Rb3LiAg2Sb2 in #6 by HSE -> volume 35.8 Å^3/atom
CaYAgS3 in #11 by MACE-MPA-0 (machine-learned potential) -> volume 22.6 Å^3/atom
Ba3Hf3As5P in #8 by HISS -> volume 26.2 Å^3/atom
CdC4N2H4Cl2 in #12 by HSE -> volume 14.2 Å^3/atom [experiment: volume = 12.78 Å³/atom (295 K, diffraction)]
La5Pt2 in #15 by PET-OMAD-S (machine-learned potential) -> volume 28.6 Å^3/atom
Mg2La8Ag4ZnCu in #10 by HSE -> volume 28.5 Å^3/atom
Ge2Si3 in #15 by PET-MAD-S 1.6 (machine-learned potential) -> volume 21.1 Å^3/atom
Nb2W2Mo3 in #12 by GGA-PBEsol -> volume 16.0 Å^3/atom